Calculated properties

## NaV4O8 (C2/m)
PBE+U results
cell volume per atom: 13.7 Å3/atom

## Ag6NAs (P-6m2)
PET-OMat-S (machine-learned potential) results
cell volume per atom: 17.6 Å3/atom

## KLaSn2O6 (P4/mmm), under 2.5 GPa pressure
CHGNet 0.3.0 (machine-learned potential) results
cell volume per atom: 13.7 Å3/atom

## Hf3ZrNb2N6 (P-3m1)
MACE-MPA-0 (machine-learned potential) results
cell volume per atom: 11.6 Å3/atom

## CdTiO3 (R3c)
PBEsol results
cell volume per atom: 11.2 Å3/atom
observed: CdTiO3 (Pna21): volume = 11.03 Å³/atom (diffraction)

## Ti2AlS4 (Fd-3m), under 9 GPa pressure
PET-OMat-S (machine-learned potential) results
cell volume per atom: 17.1 Å3/atom

## CrN (I4/mmm)
PBEsol results
cell volume per atom: 8.4 Å3/atom
observed: CrN (Fm-3m): volume = 8.92 Å³/atom (diffraction)

## Ti2WAl9 (P4/mmm), -0.8% uniaxial strain along [001]
EAM (force field) results
cell volume per atom: 16.8 Å3/atom

## TaNbN2 (Imm2), +3% biaxial strain in the (001) plane
PBEsol results
cell volume per atom: 11.1 Å3/atom

## Ga2BAs3 (P3m1), (10-10) biaxial strain, ε = +2.4%
PBE results
cell volume per atom: 21.3 Å3/atom

## Ba2TiTaO6 (P4/mmm), (100) biaxial strain, ε = +1%
PBE results
cell volume per atom: 13.7 Å3/atom

## BiSb3S2Te4 (R3m), +2.4% biaxial strain in the (001) plane
PBE+D3(BJ) results
cell volume per atom: 29.7 Å3/atom

## RbKBi2O4 (C2)
SevenNet-0+D3(BJ) (machine-learned potential) results
cell volume per atom: 20.2 Å3/atom

## Al3P2As (Imm2)
PBE results
cell volume per atom: 21.7 Å3/atom

## Mg3Be3Zn2S8 (C2/m), under 2 GPa pressure
MACE-MPA-0 (machine-learned potential) results
cell volume per atom: 16.8 Å3/atom

## Tl3AsSe3 (R3m)
WC results
cell volume per atom: 28.4 Å3/atom
observed: volume = 28.50 Å³/atom (diffraction)

## In3GaN4 (Pm), (001) biaxial strain, ε = +1.5%
GFN1-xTB (tight binding) results
cell volume per atom: 16.4 Å3/atom

## TiSiO4 (Cmmm), (001) biaxial strain, ε = -1%
LDA results
cell volume per atom: 8.8 Å3/atom

## InAuO (Cmme)
PBE results
cell volume per atom: 21.8 Å3/atom

## Ag2AuBr3 (P-3m1)
PET-OMat-S (machine-learned potential) results
cell volume per atom: 24.7 Å3/atom

## Co2ZrSi2 (I4/mmm)
LDA results
cell volume per atom: 12.8 Å3/atom

## LaLuAl2O6 (P-3m1), +1.5% biaxial strain in the (11-20) plane
PBE results
cell volume per atom: 12.9 Å3/atom

## Cd3Se2Te (P3m1)
PET-OMat-S (machine-learned potential) results
cell volume per atom: 32.0 Å3/atom

## fluorite-type PtGa2
LDA results
cell volume per atom: 16.9 Å3/atom
observed: volume = 17.21 Å³/atom (diffraction)